Simulation summary

* InN (indium nitride) (F-43m): PBEsol volume per atom 15.4 Å^3/atom; vs expt.: InN (P63mc): volume = 15.39 Å³/atom (diffraction)
* In5Al2PAs6 (Imm2): PBEsol cell parameter a 4.201 Å, lattice constant b 4.201 Å, unit-cell parameter c 41.51 Å, mass per unit volume 5.025 g/cm^3, mean distance to the closest neighbouring atom 2.556 Å
* Ag3NbS4 (P-43m): PBE incompressibility 28 GPa
* CuAu-ordered InGaP2 (P-4m2): WC Voigt–Reuss–Hill shear modulus 38.88 GPa, isotropic Young's modulus in the Voigt–Reuss–Hill (VRH) scheme 98.82 GPa, elastic tensor component C11 131.5 GPa, elastic tensor component C12 28.86 GPa, elastic tensor component C13 54.13 GPa
* GaB4P5 (Cm), +1.2% biaxial strain in the (001) plane: PBEsol cell parameter a 11.13 Å, lattice constant b 3.341 Å, unit-cell parameter c 8.168 Å, mass per unit volume 3.363 g/cm^3, mean distance to the closest neighbouring atom 2.005 Å, shortest P nearest-neighbour distance 1.959 Å
* WSi (P-6m2): PBEsol elastic tensor component C13 206.9 GPa, elastic tensor component C33 425.4 GPa, elastic tensor component C44 210.5 GPa, Hill-averaged Poisson ratio 0.283, polycrystalline longitudinal elastic wave velocity vl 5.701 km/s, transverse wave speed cT in a polycrystalline solid 3.136 km/s
* Pb3C2Ge (P3m1), at 2 GPa: LDA cell parameter a 3.629 Å, unit-cell parameter c 21.92 Å, mass per unit volume 9.543 g/cm^3, mean distance to the closest neighbouring atom 2.387 Å, shortest Ge nearest-neighbour distance 2.730 Å, distance from germanium to the furthest atom in its first coordination sphere 3.096 Å
* Ru2RhCo (Pmm2), +1% biaxial strain in the (001) plane: PET-OMat-S (machine-learned potential) strain-induced change in total energy 3.875 meV/atom, average in-plane stress (tensile positive) 4.623 GPa
* SnS2 (tin disulfide), 2D sheet: rev-vdW-DF2 valence band maximum below the vacuum level 7.08 eV
* AlN (F-43m): PBE0@PBE theoretical smallest valence-to-conduction band gap at the same k-point 6.003 eV; vs expt.: AlN (F-43m): smallest direct gap = 5.93 eV (film, spectroscopic ellipsometry)
* Sr2TiNbO6 (I4/m), +2% uniaxial strain along [100], other dimensions held: PW91 N(E) within ~0.2 eV of EF 0.218 states/eV per atom
* ordered AlP0.5As0.5 (Pmn2_1), +0.8% biaxial strain in the (001) plane: PBEsol (remark: without LO-TO splitting) highest-frequency Γ mode without LO–TO splitting 413 cm-1
* LiAsO3 (lithium metaarsenate) (R-3c): PBEsol incompressibility 46 GPa
* Cu3NbS2Te2 (Cmm2): PET-OMat-S (machine-learned potential) volume per atom 22.7 Å^3/atom
* CdMnSeTe (Cm), -1.5% biaxial strain in the (001) plane: LDA highest spin moment of any atom 4.729 Bohr magnetons
* CrOsO5 (C2/c): PBE+U net magnetization 0.00 Bohr magnetons per atom
* tetradymite-type Sb2SeTe2 (R-3m), +3.6% uniaxial strain along [0001]: PBE+D3(BJ) (remark: without LO-TO splitting) highest-frequency Γ mode without LO–TO splitting 183 cm-1; vs expt.: unstrained Sb2SeTe2 (rhombohedral tetradymite-type, R-3m): highest zone-centre phonon = 168 cm⁻¹ (300 K, polarised micro-Raman)
* Sn2S3Se (Imm2), +2.4% uniaxial strain along [100], other dimensions held: LDA me* 0.40 m_e
* ordered Ta0.5Nb0.5W (P2/m), -3% uniaxial strain along [100]: PBEsol distance from tantalum to the furthest atom in its first coordination sphere 2.795 Å, average lateral strain 1.080 %
* Sn2GeSe3 (P-3m1): PET-OMAD-S (machine-learned potential) volume per atom 24.6 Å^3/atom
* Co3Pd (Imm2), spins ferromagnetic: LDA theoretical band gap 0.00 eV
* YAlO3 (yttrium orthoaluminate) (R-3c), +0.75% biaxial strain in the (0001) plane: PBEsol frequency of the lowest Γ-point optical mode (negative values denote imaginary frequencies) 38.30 cm-1
* Na3Cl2I (P-3m1), +2.4% biaxial strain in the (0001) plane: GW (G0W0 from LDA) theoretical band gap 5.17 eV
* IrPdNi2Ge4 (Pm): SevenNet-0 (machine-learned potential) (remark: without LO-TO splitting) highest-frequency Γ mode without LO–TO splitting 249 cm-1